| formula | symmetry | system | theory | remark | result | measured |
|---|---|---|---|---|---|---|
| intermetallic CoCu | #164 | - | DFT (PBEsol) | - | a-axis lattice constant 2.477 Å; unit-cell edge length c 12.24 Å; D_calc 9.379 g/cm³; average nearest-neighbor distance 2.450 Å; shortest Co–neighbor distance in the first coordination shell 2.423 Å; longest Co bond length in the first coordination shell 2.522 Å | - |
| Sr3Ga3Si2SbO14 | #150 | lattice parameters set to Ba3Ga3Si2SbO14 values | GW (G₀W₀@r2SCAN) | - | computed E_g 5.7 eV | - |
| dry ice (CO2) | - | - | PBEsol+D3(BJ) | - | computed E_g 6.8 eV | - |
| magnesium gallium tin nitride MgGa2SnN4 | #38 | - | vdW-DF | doubtful: it includes the strain energy of another functional's geometry | ΔE relative to the I-42m configuration 55.96 meV/atom | - |
| Au4B4TeSSe6 | P1 | - | PET-OMAD-S (machine-learned potential) | - | formation energy from the elements 0.0 eV atom⁻¹ | - |
| intermetallic Hf2Co | #140 | - | DFT (PBEsol) | - | density of electronic states g(E) within roughly 0.2 eV on either side of the Fermi level 1.049 states/eV per atom | - |
| lithium cadmium nitride Li4CdN2 | #12 | biaxially strained by +2.4% in the (0001) plane, cell otherwise fixed | PBE0-1/3 | - | computed E_g 2.8 eV | - |
| BeGePSb | #9 | - | SCAN | doubtful: it includes the strain energy of another functional's geometry | formation energy from the elements -0.1 eV atom⁻¹ | - |
| sodium silver hafnium telluride NaAg3HfTe4 | #215 | - | SevenNet-l3i5 (machine-learned potential) | - | mean atomic volume 33 Å^3/atom | - |
| C10H10O4S2 | #2 | under 8 GPa pressure | rVV10 | doubtful | electron band mass 1.79 m_e | - |
| sodium cadmium gallium oxide NaCd2GaO4 | #121 | - | DFT (PBEsol) | - | wavenumber of the lowest-lying optical phonon at the Brillouin zone centre (negative if imaginary) 92.36 cm-1 | - |
| ordered GaAsSe1.5Te1.5 | #10 | - | DFT (PBEsol) | - | density of electronic states g(E) within roughly 0.2 eV on either side of the Fermi level 0.315 states/eV per atom | - |
| ordered Hg0.5Cd0.5S0.75Te0.25 | #99 | - | PBEsol+D3(BJ) | - | density of electronic states g(E) within roughly 0.2 eV on either side of the Fermi level 0.171 states/eV per atom | - |
| A15 V3Ge | #223 | -1.5% [110] uniaxial strain | DFT (r2SCAN) | - | mean atomic volume 13 Å^3/atom | unstrained V3Ge (Pm-3n): volume 13.61 Å³/atom (diffraction) |
| ordered Zn0.5Hg0.5Se | #115 | - | PET-OMat-S (machine-learned potential) | without LO-TO splitting | maximum zone-center phonon frequency (no LO-TO splitting) 199 cm-1 | - |
| titanium tin molybdenum sulfide Ti2SnMoS8 | #25 | - | rev-vdW-DF2 | - | formation energy from the elements -0.9 eV atom⁻¹ | - |
| Ru21B6Sn2 | Fm-3m | - | MACE-MPA-0 (machine-learned potential) | - | longitudinal sound velocity v_l (polycrystalline) 6.329 km s⁻¹; v_t (polycrystal) 3.160 km s⁻¹; θ_D^el 452.3 K | - |
| intermetallic La4RuAu3 | #25 | - | DFT (r2SCAN) | - | formation energy from the elements -0.7 eV atom⁻¹ | - |
| Pd2Cu13 | P-1 | -1.5% biaxial strain in the (001) plane | DFT (PBEsol) | - | mean atomic volume 12 Å^3/atom | - |
| Cd4SnSe2Te3 | #166 | lattice parameters set to Pb4SnSe2Te3 values | DFT (r2SCAN) | - | computed E_g 0.0 eV | - |
| Ba2Pb4HfO8 | I4/mmm | at 6 GPa | N12-SX | - | computed min. direct gap 1.826 eV | - |
| thallium silver platinum fluoride TlAgPtF6 | #149 | - | TASK | - | electron band mass 2.41 m_e | - |
| ordered Ga0.5Al0.5Se | #140 | - | DFT (r2SCAN) | - | electron band mass 0.31 m_e | - |
| intermetallic MoRh8 | #139 | biaxially strained by -3% in the (001) plane, cell otherwise fixed | WC | - | computed E_g 0.0 eV | - |